At the HSE06 level, Ba4As2ClBr (space group P2/m, monoclinic) (at the lattice parameters of Sr4As2ClBr) shows a calculated smallest direct gap of 1.365 eV.
At the PBEsol level, IrLiSe2 (space group R-3m, rhombohedral) (-1.5% (11-20) biaxial strain) (remark: doubtful) shows a low-frequency dielectric constant of 32.2.
According to r2SCAN+D4, CsRbTlInO4 (space group P2/m) has a low-frequency dielectric constant of 13.3.
At the r2SCAN+SOC level, Cu4PtTa (space group F-43m, cubic) (remark: doubtful: it includes the strain energy of another functional's geometry) shows a formation energy per atom of -0.19 eV per atom.
At the HISS level, ZnPtAl5 (space group P4/mmm) (on the lattice of MgPtAl5) (remark: doubtful: the k-mesh, or the interpolation on it, may be too coarse) shows a density of states N(E) averaged over approximately EF ± 0.2 eV of 0.393 states/eV per atom.
According to r²SCAN, Li2NaO9 (space group Imm2, orthorhombic) has a calculated band gap Eg of 0.00 eV.
At the vdW-DF3-opt1 level, CaMgBiCl (space group R-3m) (remark: doubtful) shows an electron effective mass m* of 0.34 m₀.
At the WC level, SnPbTe2 (space group P4/mmm) shows a mean atomic volume of 32.9 Å³ per atom.
According to PBEsol, La4SeS3F4 (space group Fmm2, orthorhombic) has an electron effective mass m* of 0.38 m₀.
At the r²SCAN level, BiPb2Sr (space group P4/mmm, tetragonal) (+1.6% (110) biaxial strain) shows an avg. Fermi velocity vF of 6.433 10⁵ m/s, an elastic strain energy of 3.872 meV per atom and an average in-plane stress (tensile positive) of 1.180 GPa.
According to WC, w-BN (space group P63mc) has a calculated smallest direct gap of 8.214 eV. In experiments on BN (hexagonal (h-BN), P63/mmc), the smallest direct gap is 6.4 eV (film, 300 K, photocurrent spectroscopy).
According to PBEsol, Na2H2ClF3 (space group Pm, monoclinic) (remark: doubtful) has a directional harmonic mean hole mass ⟨1/mh*⟩⁻¹ of 1.811 m₀.